| Compound | Symmetry | System | Functional | Remark | Highest phonon wavenumber at q = 0 (without LO–TO splitting) [cm⁻¹] | experiment |
|---|---|---|---|---|---|---|
| Zr₂SSe₂Te | No. 156 | at the lattice parameters of Sn₂SSe₂Te | rVV10 | without LO-TO splitting | 268 | - |
| Cu₃Ti | No. 225 | at the lattice parameters of VCu₃ | r²SCAN | without LO-TO splitting | 300 | - |
| Ga₅PAsSb₃ | No. 160 | +1.6% (10-10) biaxial strain, out-of-plane dimension fixed | r²SCAN | without LO-TO splitting | 331 | - |
| TlY₂CsSe₄ | No. 187 | - | MACE-MPA-0 (machine-learned potential) | without LO-TO splitting | 229 | - |
| Bi₂Sc₆SbS₃ | No. 12 | +1.6% axial strain in the [010] direction | MACE-MPA-0 (machine-learned potential) | without LO-TO splitting | 282 | - |
| W₂Ta | No. 63 | - | GGA-PBEsol | without LO-TO splitting | 214 | - |
| TiScNO₂ | No. 24 | - | MACE-MPA-0 (machine-learned potential) | without LO-TO splitting | 789 | - |
| IrLiK₂Cl₆ | No. 87 | - | HSE06 | without LO-TO splitting | 333 | - |
| Mg₄Hg₂SeTe₅ | No. 156 | +1.6% axial strain in the [11-20] direction | GGA-PBEsol | without LO-TO splitting | 292 | - |
| InZrY | No. 194 | - | HSE06 | without LO-TO splitting | 183 | - |
| In₂GeSTe₂ | No. 156 | - | GGA-PBEsol | without LO-TO splitting | 174 | - |
| V₂MoC₂ | No. 166 | - | r²SCAN | without LO-TO splitting | 640 | - |
| Mo₃N₂ | No. 166 | - | r²SCAN | without LO-TO splitting | 582 | - |
| Rh3PtGa2 | P2/m | - | HISS | without LO-TO splitting | 254 | - |
| PbMg₂SiP₄ | No. 82 | - | HSE06 | without LO-TO splitting | 470 | - |
| α-cadmium sulphate | - | - | PET-OMAD-S (machine-learned potential) | without LO-TO splitting | 1107 | - |
| AlIn₃Sb₃As | No. 8 | - | PET-OMat-S (machine-learned potential) | without LO-TO splitting | 304 | - |
| PdMgSn | F-43m | - | PET-OMAD-S (machine-learned potential) | without LO-TO splitting | 227 | - |
| RbAlBr6 | P1 | - | GGA-PBEsol | without LO-TO splitting | 403 | - |
| MoZr₃ | No. 71 | - | HSE06 | without LO-TO splitting | 207 | - |
| tetradymite-type Bi₂Se₂Te | - | +1.2% shear deformation between [1-100] and [11-20] | r2SCAN+D3(BJ) | without LO-TO splitting | 172 | unstrained Bi2Se2Te (rhombohedral tetradymite-type, R-3m): highest zone-centre phonon = 159 cm⁻¹ (300 K, polarised micro-Raman) |
| CdMg₆O₇ | No. 71 | - | GGA-PBEsol | without LO-TO splitting | 646 | - |
| Rh₂NbW₅ | No. 115 | - | GGA-PBEsol | without LO-TO splitting | 314 | - |
| Li₂CsAsBr₆ | No. 148 | - | GGA-PBEsol | without LO-TO splitting | 292 | - |